Calculated properties

Crystal  Symmetry  System  experiment  Theory  Remark  Volume [Å³ per atom]
Sn3Ge8Pb  P3m1  -1.5% biaxial strain in the (11-20) plane  -  r²SCAN+rVV10  -  26.3
palladium sulfide  P4_2/mmc  -  PdS (P42/m): volume 17.07 Å³/atom (diffraction)  DFT-PBEsol  -  18.4
Mg2SiTe4  I-42m  -  -  PET-MAD-S 1.6+D3(BJ) (machine-learned potential)  -  33.7
HfZrAuAg  P4mm  -  -  optB86b-vdW  -  19.4
ordered Mg0.2Cd0.8Se  R3m  -  -  B3LYP+SOC  -  29.6
ordered Au2Sn0.5Si0.5S3  Cm  -  -  SevenNet-0+D3(BJ) (machine-learned potential)  -  22.3
Cu2ZnSnS4  P-42m  -  Cu2ZnSnS4 (I-4): volume 20.02 Å³/atom (293 K, diffraction)  HSEsol  -  19.4
Zn3WN4  I-42m  -  -  DFT (r2SCAN)  -  12.1
CaRh3GaGe  P-6m2  -  -  r²SCAN+D3(BJ)+SOC  -  16.8
Sn3Si7  I-4m2  at 1.5 GPa  -  GFN1-xTB (tight binding)  -  24.5
Y2Sc4In2PN  I4/mmm  -  -  r²SCAN+D3(BJ)-ATM  -  21.8
YZn2AlGa  F222  -  -  BLYP  -  19.4
GeSi5  I-4m2  at a pressure of 3 GPa  -  PET-OMat-S (machine-learned potential)  -  20.2
Ti2NbAl9  Fmmm  -  -  PET-MAD-S 1.6 (machine-learned potential)  -  15.7
Zr2Co2NiPd  C2/m  -  -  DFT (r2SCAN)  -  14.4
ordered TiMoS2.5Se1.5  P3m1  -  -  GFN1-xTB (tight binding)  doubtful: it relaxed to a cell whose proportions differ from the given one's by over 8%  18.3